DFT results

[HSE06@PBE] GaAlPSb, (11-20) film, about 8 Å thick (on the ordered crystal's own axes), with Bi for the outermost Sb: calculated band gap = 1.60 eV
[PBE] NiPt, (110) surface slab, about 12 Å thick ({100} on the underlying cubic axes), with Fe for the outermost Pt: net magnetic moment μ = 0.99 μ_B/atom
[PBEsol] VSeO4 [P21/c, no. 14], neutral vacant oxygen site (next to 1 Se and 2 V), 48-atom cell: total magnetic moment per cell = 8 μ_B, largest on-site spin moment = 0.671 μ_B
[PBEsol] Ge13Si [R3m, no. 160], neutral vacant germanium site (site 2 of 13), 42-atom cell, Ge-rich (remark: doubtful): formation enthalpy = 2.15 eV
[SevenNet-0 (machine-learned potential)] reidite (ZrSiO4), (001) face, 8.0 Å film: surface energy = 0.82 J/m^2
[PBE] tetragonal perovskite SrHfO3 (remark: doubtful): ΔHf = -3.40 eV/atom; vs experiment: SrHfO3 (monoclinic): formation enthalpy -3.787 eV/atom
[LDA+SOC] VGe2Sb [R3m], (11-20) surface, 3.6 Å film: ionization energy = 4.94 eV
[MACE-MPA-0 (machine-learned potential)] Sn4Ge2Se3Te3 [Pm, no. 6], neutral vacant selenium site (site 1 of 3), 24-atom cell, from the pure elements: formation enthalpy = 1.75 eV
[PBE+D3] monoclinic KO3Cl [P21/m], (010) surface, 11.2 Å film: surface energy = 0.33 J/m^2
[RPBE] GeTe, (11-20) film, about 13 Å thick: ionization energy = 4.66 eV
[PBEsol] tetragonal beta-Bi2O3, (001) face, 5.5 Å film: E_vac − E_CBM = 4.04 eV
[SevenNet-l3i5 (machine-learned potential)] AlB5N6 [Cm, no. 8], carbon substituting for nitrogen (site 3 of 6), 1 in 24: ΔE_sub = 2.89 eV
[PBEsol] ordered Mg0.5Zn0.5O [Cm, no. 8]: cell length a = 11.77 Å, lattice parameter b = 3.268 Å, lattice parameter c = 7.621 Å
[PBEsol] ordered Ga0.25Al0.75N [Pm, no. 6], oxygen substituting for nitrogen (site 2 of 4), 1 in 16 (remark: doubtful: the moment doesn't fit the electron count, so bands are partly filled on this k-mesh): total magnetic moment per cell = 0.531 μ_B, largest on-site spin moment = 0.060 μ_B
[PBE] orthorhombic NiGe [Pnma, no. 62], (010) face, 8.7 Å film: workfunction = 4.63 eV
[PBEsol] CuMnSb [I-4m2, no. 119], neutral vacant antimony site, 24-atom cell: mean outward displacement of first-shell atoms from the defect site = -0.024 Å, maximum atomic displacement in the host lattice = 0.084 Å
[PBE] Ga2Al3As4Sb [R3m], (11-20) surface, 6.2 Å film: average nearest-neighbour interatomic distance = 2.493 Å, slab thickness between the outermost nuclei = 5.008 Å, shortest interatomic distance = 2.449 Å
[MACE-MPA-0 (machine-learned potential)] Cd2ZnTe3 [Cmc21, no. 36], (110) face, 4.4 Å film: surface energy = 0.14 J/m^2
[PBEsol] FePt2Ni2 [R-3m, no. 166], (10-11) face, 6.9 Å film: calculated band gap = 0.00 eV
[HSE06@PBE] ordered GaTe0.5Se0.5 [R3m, no. 160], isolated sheet, 1 layer (remark: doubtful): ionization energy = 5.43 eV
[PBEsol] InGaBAs3 [P3m1], Sn substituting for As (next to 3 B and 1 Ga), 1 in 12: density of states within about 0.4 eV of the Fermi energy = 0.119 states/eV per atom
[LDA (VWN)] PtCu2 [P-3m1], (11-20) surface, 6.7 Å film: calculated band gap = 0.00 eV
[HSE06+D4] ordered Ga0.5Al0.5As0.5P0.5 [I212121, no. 24]: calculated band gap = 2.14 eV
[vdW-DF-C09] Ti3CN2 [C2/m]: density of states within about 0.4 eV of the Fermi energy = 0.338 states/eV per atom
[PBE] orthorhombic MnP [Pnma, no. 62], (100) face, 10.4 Å film: surface energy = 2.44 J/m^2
[HSE06] β-Si3N4, (0001) face, 7.3 Å film: calculated minimum direct energy gap = 3.178 eV; vs experiment: bulk Si3N4 (Fd-3m): band gap 5.05 eV
[vdW-DF-cx] wurtzite GaN, (10-10) face, 11.0 Å film: calculated band gap = 1.68 eV; vs experiment: bulk GaN (wurtzite, P63mc): band gap 3.4 eV (at Γ)
[PBEsol] zinc-blende ZnO, copper substituting for zinc, 1 in 16: cell length a = 4.547 Å, average distance from the dopant site to its 4 nearest neighbors = 1.980 Å, volume change per atom = -0.222 %
[PBEsol] CdO [Fm-3m], (001) surface, 11.8 Å film (remark: doubtful): workfunction = 4.93 eV
[r2SCAN] ZrSiC2 [P63mc, no. 186]: ΔHf = -0.11 eV/atom
[PET-MAD-S 1.6 (machine-learned potential)] Ca12N4AsP3 [Pm]: Voigt–Reuss–Hill shear modulus = 42.14 GPa, polycrystalline Young's modulus (Hill) = 103.6 GPa, maximum phonon frequency at Γ (simulation cell) = 501.2 cm-1, energy of mixing ΔE_mix (reference states: Ca3NAs and Ca3NP, both in space group Pnma) = 1.910 meV per atom, ν_VRH = 0.230, longitudinal sound velocity vl (polycrystalline) = 6.551 km s⁻¹
[PBEsol] ordered In0.5Ga0.5N [Pm, no. 6] (remark: doubtful: it includes the strain energy of another functional's geometry): ΔHf = -0.22 eV/atom